First-principles data

Calculations on rock-salt CrN (Fm-3m) with PBEsol (remark: not the ground state) yield a total magnetic moment per atom of 0.74 μ_B/atom.

With SCAN, we obtain for tetragonal barium iron niobate (P4/mmm) (remark: not the ground state) a total magnetic moment per atom of 0.47 μ_B/atom.

Calculations on rhombohedral manganese cobalt tin oxide MnCoSn2O6 (R3) (-3.6% (0001) biaxial strain, out-of-plane dimension fixed) with PBE yield a total magnetic moment per atom of 0.19 μ_B/atom.

With SCAN, we obtain for rhombohedral titanium vanadium oxide TiVO3 (R3c) a total magnetic moment per atom of 0.00 μ_B/atom.

With r²SCAN, we obtain for CoCuAl (Pmmm) a total magnetic moment per atom of 0.56 μ_B/atom.

With PBEsol, we obtain for orthorhombic Rh-Co compound RhCo3 (Cmmm) a total magnetic moment per atom of 1.45 μ_B/atom.

Calculations on tetragonal Fe-Co-Ni compound FeCoNi (I4mm) (+2% (100) biaxial strain) with r²SCAN yield a total magnetic moment per atom of 1.80 μ_B/atom. When unstrained Fe0.333Co0.333Ni0.333 (alloy, Fm-3m) is measured, the saturation moment per atom is 1.702 μB (5 K, SQUID magnetometry).

Calculations on Ba3MnO5 (I4/mcm) with PBE+U yield a total magnetic moment per atom of 0.00 μ_B/atom.

With PBE, we obtain for orthorhombic tantalum vanadium oxide TaV3O8 (Cmmm) (+0.8% (100) biaxial strain) a total magnetic moment per atom of 0.33 μ_B/atom.

With r²SCAN, we obtain for orthorhombic lithium cadmium manganese fluoride Li2CdMnF7 (Imma) a total magnetic moment per atom of 0.36 μ_B/atom.

Calculations on K2NiF4-type Sr2VO4 (-1.5% (110) biaxial strain) with optB86b-vdW yield a total magnetic moment per atom of 0.12 μ_B/atom.

Calculations on tetragonal iron germanide Fe2Ge3 (P-4c2) (in the Ru2Ge3 lattice) with r²SCAN yield a total magnetic moment per atom of 0.73 μ_B/atom.

Calculations on monoclinic Ru-Rh-Co compound RuRhCo2 (Cm) (-1% (010) biaxial strain) with PBE yield a total magnetic moment per atom of 0.75 μ_B/atom.

With revTPSS, we obtain for VCo2NiSi2 (Pmc21) a total magnetic moment per atom of 0.37 μ_B/atom.

Calculations on tetragonal Mn-Fe-Pt-Co compound MnFePtCo (P4mm) with PBE yield a total magnetic moment per atom of 2.19 μ_B/atom.

Calculations on CuZnSn2O6 (R3) with PBE+D3 yield a total magnetic moment per atom of 0.10 μ_B/atom.

With PBEsol, we obtain for orthorhombic Co-Pd-In-Bi compound Co3Pd3In2Bi2 (Pmm2) (+1% (010) biaxial strain) a total magnetic moment per atom of 0.27 μ_B/atom.

Calculations on cubic Ru-Ni-Cd compound RuNi2Cd (Fm-3m) with SCAN yield a total magnetic moment per atom of 0.72 μ_B/atom.

With WC, we obtain for CuCoAl2 (P4/mmm) (on the lattice of TiCoAl2) (remark: doubtful) a total magnetic moment per atom of 0.00 μ_B/atom.

With PBE, we obtain for tetragonal calcium lead ruthenium oxide CaPbRu2O6 (I-42m) (in the SrPbRu2O6 lattice) a total magnetic moment per atom of 0.35 μ_B/atom.

Calculations on orthorhombic manganese silicon nitride (Pna21) (sheared by +1.5% between the [100] and [001] axes) with PBE yield a total magnetic moment per atom of 0.00 μ_B/atom.

Calculations on monoclinic K2Cr2Sb2O7 (C2/m) with r²SCAN yield a total magnetic moment per atom of 0.00 μ_B/atom.

Calculations on tetragonal Ti-Fe-Pb compound Ti4FePb2 (I4/mcm) with PBE yield a total magnetic moment per atom of 0.00 μ_B/atom.

Calculations on rhombohedral bismuth aluminum iron oxide Bi2AlFeO6 (R3) (-3% [0001] uniaxial strain) with mBJ (remark: not the ground state) yield a total magnetic moment per atom of 0.50 μ_B/atom.